Crystal; Symmetry; System; Theory; Remark; Result; experiment
calcium indate; No. 227; -; HSE06; -; calculated min. direct gap 3.57 eV; CaIn2O4 (orthorhombic, Pnma): band gap 3.88 eV (powder, diffuse reflectance)
Ru2ZnSn intermetallic; No. 123; (110) slab; r2SCAN+rVV10; -; electron work function 4.65 eV; -
barium tantalum selenide (BaTa2Se4); No. 57; -; r2SCAN; -; net magnetic moment μ 0.00 μB/atom; -
Sr9In2As6Te3; No. 59; -; r2SCAN+rVV10; -; net magnetic moment μ 0.00 μB/atom; -
MnSn3; P-1; -; r2SCAN; -; "crystal density 7.05 g/cm³; energy above the lowest-energy combination of other phases 127 meV per atom; atomisation energy per atom 3.15 eV/atom; D(E_F) 0.48 per eV per atom"; -
rubidium sodium oxide (RbNaO); No. 129; -; r2SCAN; -; "shear modulus 18 GPa; elastic modulus 47 GPa"; -
La2Ir5Ga2; R-3m; (01-15) surface; r2SCAN; -; surface energy 1.66 J m-2; -
indium(I) iodide; No. 63; -; HSE06+D3; -; atomic volume 34.5 Å³ per atom; volume 37.35 Å³/atom (diffraction)
Al2H6B3C3P5O20; No. 4; -; HSE06; -; atomic volume 11.2 Å³ per atom; -
BiAs3O6; No. 4; -; HSE06; -; "calculated min. direct gap 3.87 eV; calculated energy gap including spin-orbit interaction 3.60 eV; crystal density 4.76 g/cm³; energy above the lowest-energy combination of other phases 38 meV per atom"; -
Cs4Sb4TeSe4S3; No. 2; Sn-on-Sb substitution (Sn_Sb); derived from HSE06, and from the study of a defect (r2SCAN+rVV10, against HSE06's band edges, with one trapped carrier's self-interaction removed); -; depth of the dopant acceptor level from the nearest band edge 0.92 eV; -
Cd14GeTe16; No. 25; (010) slab; r2SCAN+rVV10; perhaps lowered by a distortion; surface energy 0.41 J m-2; -
ZrAgZn; P63/mmc; (21-30) surface; r2SCAN; -; surface energy 1.72 J m-2; -
rock-salt SnSe; Fm-3m; (100) surface; r2SCAN+rVV10; -; ionization potential (IP) 4.02 eV; SnSe (orthorhombic (GeS-type, Pnma)): ionisation energy 4.92 eV ((100) face, XPS secondary cut-off)
Na14Tl intermetallic; No. 136; -; r2SCAN; -; bulk elastic modulus 9 GPa; -
Sm3Y2Pt2Bi; I-42m; compare: mixture; LDA; 4f levels left out; band gap calculated within the local density approximation 0.00 eV; -
hafnium vanadium silicide (Hf9V11Si10); No. 75; -; r2SCAN; -; E_f -0.74 eV/atom; -
Sc5As4Se; No. 71; -; r2SCAN; 99% if the elements aren't told apart; largest {hkl} Wulff area fraction 65 %; -
Li4Mg24Zn8Hf3O40; No. 1; -; r2SCAN; -; "crystal density 5.06 g/cm³; energy above the lowest-energy combination of other phases 97 meV per atom; atomisation energy per atom 5.07 eV/atom"; -
CsErS2; P63/mmc; -; r2SCAN+rVV10; -; "crystal density 5.43 g/cm³; energy above the lowest-energy combination of other phases -88 meV per atom"; -
In3GaSe4S2; No. 141; -; r2SCAN+rVV10; -; net magnetic moment μ 0.00 μB/atom; -
BaScSiO4F; No. 15; -; HSE06; -; calculated bandgap energy 5.83 eV; -
RaPdSi; P213; -; PBEsol; -; atomic volume 25.3 Å³ per atom; -
magnesium palladium boride (Mg2Pd6B); No. 186; -; r2SCAN; -; net magnetic moment μ 0.00 μB/atom; -
BaS2; C2/c; -; r2SCAN; -; E_f -1.67 eV/atom; -
CaHf7C4N4; No. 160; -; LDA; -; "crystal density 12.22 g/cm³; energy above the lowest-energy combination of other phases 79 meV per atom; D(E_F) 0.15 per eV per atom"; -
orthorhombic calcium hafnate; -; -; HSEsol; -; "calculated min. direct gap 6.11 eV; crystal density 7.12 g/cm³; energy above the lowest-energy combination of other phases -31 meV per atom"; -
lutetium copper antimonide (Lu3Cu3Sb4); No. 220; -; the study of doping limits (r2SCAN, against HSE06's band edges); -; "p-type pinning level E_pin − E_VBM -0.78 eV; n-type Fermi-level pinning position below the conduction band edge 0.07 eV"; -
aluminium oxyhydroxide; No. 11; -; r2SCAN+rVV10; -; net magnetic moment μ 0.00 μB/atom; -
ScGe4Te2; No. 164; (0001) slab; learned potential, on a structure that it relaxed and DFT didn't; -; ML-potential ΔE_ads(H2O) on the ML-relaxed, not DFT-relaxed, structure -0.13 eV; -
AgCuSiS3; No. 9; -; HSE06; -; calculated bandgap energy 2.29 eV; -
niobium vanadium aluminum boride (Nb13VAlB30); No. 187; -; r2SCAN; -; "highest magnetic moment on any atom 1.03 μB; saturation magnetization 0.00 T; magnitude of the spin polarization at the Fermi level 0.00 %; energy gain of the FM state over the most stable alternative spin configuration -5 meV per magnetic atom"; -